According to DFT-HSE06, BaPbTi$_2$O$_6$ (space group I4mm, No. 107) has a computed maximum bandgap in the neighbourhood of the Fermi energy of 3.177 eV and a computed gap between the highest occupied and lowest unoccupied levels of 3.177 eV.
At the DFT-r2SCAN level, YNiC2 (space group Amm2) shows an enthalpy of formation of -0.51 eV atom⁻¹.
According to SevenNet-0 (machine-learned potential), ordered AlSb$_{0.5}$As$_{0.5}$ (space group P-4m2, No. 115) has a maximum zone-centre vibrational frequency of the computational cell of 322.4 1/cm and an E$_{mix}$ (ref. AlAs and AlSb, both F-43m) of 17.55 meV per atom.
At the DFT-r2SCAN level, the YScInN$_3$ (11-20) surface (space group P3m1, No. 156) (6.6 Å film) (remark: doubtful: it includes the strain energy of another functional's geometry) shows a surface energy σ of 2.10 J m-2.
According to HSEsol, a sheet of Sc4SeTe5 (space group Cm) (1 layer) has a computed lowest direct band-gap energy E$_{dir}$ of 0.982 eV.
At the DFT-r2SCAN level, the bcc V (1 1 0) surface (8.4 Å film) shows a DOS near E$_F$ (about ±0.2 eV) of 1.464 states/eV per atom.
At the MACE-MPA-0 (machine-learned potential) level, WMo$_2$Si$_6$ (space group C222, No. 21) shows a bulk elastic modulus of 283 GPa.
At the DFT-PBEsol level, a neutral Au-on-La antisite (site 2 of 2) in LiLa4AuO8 (space group Cmmm) (28-atom cell, from the pure elements) shows a formation energy of 8.57 eV.
At the DFT-PBE level, V$_{As}^{0}$ (site 2 of 5) in Al$_6$As$_5$Sb (space group P3m1, No. 156) (36-atom cell) shows an average outward breathing displacement of the defect's nearest neighbours of -0.475 angstrom and a displacement d$_{max}$ of the most displaced host atom of 1.361 angstrom.
At the DFT-PBE level, Mg3ZnSe3Te (space group P1) (remark: doubtful: it includes the strain energy of another functional's geometry) shows an enthalpy of formation of -1.00 eV atom⁻¹.
According to PET-OMat-S (machine-learned potential), the PtPdGe$_2$ (0 1 0) surface (space group Pmc2$_1$, No. 26) (18.4 Å film) has a surface energy σ of 1.34 J m-2.
According to DFT-r2SCAN, Ga$_4$Al$_2$As$_5$P (space group P1, No. 1) has an effective mass of electrons of 0.18 m_0.
At the DFT-r2SCAN level, a neutral Si vacancy in HfSiSe (space group P4/nmm) (24-atom cell, from the pure elements) (remark: doubtful: it includes the strain energy of another functional's geometry) shows a formation energy of 2.38 eV.
At the DFT-PBEsol level, As$_{Si}$ in NiSi$_2$ (space group Immm, No. 71) (under +2% of biaxial strain in the (110) plane, 1 in 16) shows an energy of substitution of 0.75 eV.
At the DFT (LDA) level, the PtPdTe$_4$ (0 1 0) surface (space group P2$_1$/c, No. 14) (6.8 Å film) shows an electron affinity χ of 4.84 eV.
According to DFT-PBEsol, the CsCl-type TiZn (1 1 0) surface (8.8 Å film) has a surface energy σ of 2.11 J m-2.
At the DFT-PBEsol level, ordered In$_{0.5}$Al$_{0.5}$As$_{0.75}$Sb$_{0.25}$ (space group Pmm2, No. 25) shows a cell volume per atom of 26.8 Å³ per atom.
According to HSE06@PBE, an isolated sheet of 4H-SnSe$_2$ (1 layer) has an electron affinity χ of 5.02 eV. Experiment gives SnSe2 (P-3m1) an electron affinity of 5.18 eV (n-type).
At the DFT-PBEsol level, a neutral Sn vacancy in SnSi4C5 (space group R3m) (40-atom cell) (remark: doubtful: the moment doesn't fit the electron count, so bands are partly filled on this k-mesh) shows a computed gap between the highest occupied and lowest unoccupied levels of 0.000 eV.
According to PBEsol+D3, the LaAuO$_2$ (11-20) surface (space group R-3m, No. 166) (5.8 Å film) has a surface energy σ of 1.16 J m-2.
At the DFT (LDA) level, W$_{S}^{0}$ (next to 1 Mo and 2 W) in ordered W$_{0.75}$Mo$_{0.25}$SSe (space group Pmm2, No. 25) (24-atom cell) shows a total magnetization of the cell of 2 μB and a highest spin magnetic moment among all atomic sites of 1.392 μB.
According to DFT-HSE06, an isolated sheet of BiSbTe$_3$ (space group R3m, No. 160) (2 layers) (remark: doubtful) has an electron affinity χ of 4.40 eV.
At the DFT-r2SCAN level, an isolated sheet of ordered Sn$_{0.5}$Ge$_{0.5}$Sb$_2$Te$_4$ (remark: doubtful: it includes the strain energy of another functional's geometry) shows an enthalpy of formation of -0.11 eV atom⁻¹.
According to r2SCAN+D3(BJ), P substituting for Se (site 1 of 5) in Hf3Zr2Se10 (space group P-3m1) (1 in 30) has an energy of substitution of 2.20 eV.
At the DFT-PBEsol level, cotunnite-type BaBr$_2$ shows an enthalpy of formation of -2.40 eV atom⁻¹. When BaBr2 (Pnma) is measured, the formation enthalpy is -757.7 kJ/mol (orthorhombic, 298 K).
According to PBE+D4, the GaN (10-10) surface (5.5 Å film) has an electron affinity χ of 3.75 eV. Experimentally, it has an electron affinity of 4.06 eV ((10-10) face, scanning tunnelling spectroscopy in vacuum).
According to DFT-r2SCAN, LuRuB4 (space group Pbam) has a lattice parameter a of 5.895 angstrom, a b lattice parameter of 11.39 angstrom and a lattice constant c of 3.499 angstrom.
At the DFT-r2SCAN level, a neutral Te vacancy (site 1 of 2) in Hg3STe2 (space group P3m1) (24-atom cell, from the pure elements) (remark: doubtful) shows a formation energy of 2.41 eV.
At the HSE06@PBE level, a sheet of HfSSe (space group P2/m) (1 layer) shows an ionisation energy of 6.20 eV.
According to optB88-vdW, the ordered Cd$_{0.8}$Zn$_{0.2}$S$_{0.4}$Se$_{0.6}$ (1 0 0) surface (space group Imm2, No. 44) (4.2 Å film) has a computed lowest direct band-gap energy E$_{dir}$ of 2.163 eV.
According to PBE0, ordered Ba$_{0.25}$Ca$_{0.75}$TiO$_3$ (space group Im-3m, No. 229) has a computed band gap of 4.02 eV.
At the HSE06@PBE level, an isolated sheet of ordered Sn$_{0.5}$Ge$_{0.5}$S$_{0.5}$Se$_{0.5}$ (space group Pm, No. 6) (2 layers) shows a computed lowest direct band-gap energy E$_{dir}$ of 1.622 eV.